Simulation summary

Experimentally, unstrained GaAs (F-43m) has a shear modulus of 46.6 GPa, a Young's modulus of 117 GPa and a Poisson's ratio of 0.24.
Q: What does GFN1-xTB (tight binding) give for GaAs (Fm-3m) (on the lattice of InAs)?
A: The Voigt–Reuss–Hill shear modulus is 21.11 GPa, the polycrystalline Young's modulus (Hill) is 57.55 GPa, the c11 is 117.8 GPa, the c12 is 46.27 GPa, the c44 is 14.61 GPa and the Poisson's ratio (Voigt–Reuss–Hill average) is 0.363.